Within SevenNet-0 (machine-learned potential), Sn₃SiO₈ [P3] is found to have a V/N of 22 Å³/atom.
Within SevenNet-l3i5 (machine-learned potential), TiNiAl6 [C2] (remark: doubtful: it relaxed to a cell whose proportions differ from the given one's by over 8%) is found to have a V/N of 15 Å³/atom.
Within GGA-PBEsol, CsCl-type TcV is found to have a V/N of 13 Å³/atom. When TcV (Pm-3m) is measured, the volume is 13.77 Å³/atom (diffraction).
In2SeS [Pmn21] was studied in MACE-MPA-0+D3(BJ) (machine-learned potential), where its V/N equals 29 Å³/atom.
InGaAl2B2As6 [Pm] was studied in HSE06, where its V/N equals 20 Å³/atom.
Within vdW-DF2, SnCa₂Te₃ [Immm] is found to have a V/N of 36 Å³/atom.
Within r²SCAN, SrBa₂S₃ [Immm] is found to have a V/N of 31 Å³/atom.
CuV2O6 [P-1] was studied in GGA-PBEsol, where its V/N equals 13 Å³/atom.
spinel CdSc₂S₄ was studied in PET-OMat-S (machine-learned potential), where its V/N equals 23 Å³/atom.
Within GGA-PBEsol, Li₈TeSe₃O₁₆ [P2] is found to have a V/N of 10 Å³/atom.
Within HSE06, AlRbS₂ [C2/c] is found to have a V/N of 29 Å³/atom.
Ta2CN [Cmc21] was studied in PET-OMAD-S (machine-learned potential), where its V/N equals 11 Å³/atom.
LuCsTe₂ [R3̄m] was studied in r²SCAN, where its V/N equals 38 Å³/atom.
NbMoAs3 [Cm] was studied in GGA-PBEsol, where its V/N equals 18 Å³/atom.
Within r²SCAN, InBa₂O₄ [I4/mmm] is found to have a V/N of 17 Å³/atom.
GaCu₃Ti₂ [P2/m] was studied in GGA-PBEsol (remark: doubtful: it relaxed to a cell whose proportions differ from the given one's by over 8%), where its V/N equals 14 Å³/atom.
SrNiGe2 [R-3m] was studied in GGA-PBEsol, where its V/N equals 20 Å³/atom.
SrSnSe3 [C2] was studied in MACE-MPA-0 (machine-learned potential), where its V/N equals 32 Å³/atom.
Within r²SCAN, Cu₃O₂F₂ [P2₁/c] is found to have a V/N of 11 Å³/atom.
ZnSc₂N [Cmcm] was studied in r²SCAN, where its V/N equals 15 Å³/atom.
TaNb2Ge6 [C222] was studied in GGA-PBEsol, where its V/N equals 16 Å³/atom.
Within PET-MAD-S 1.6 (machine-learned potential), Po₃Se [Im3̄m] is found to have a V/N of 33 Å³/atom.
Ba2Mg2ScBi4 [C2/m] was studied in MACE-MPA-0 (machine-learned potential), where its V/N equals 34 Å³/atom.
Within GGA-PBEsol, MnRbFrF₆ [F4̄3m] is found to have a V/N of 19 Å³/atom.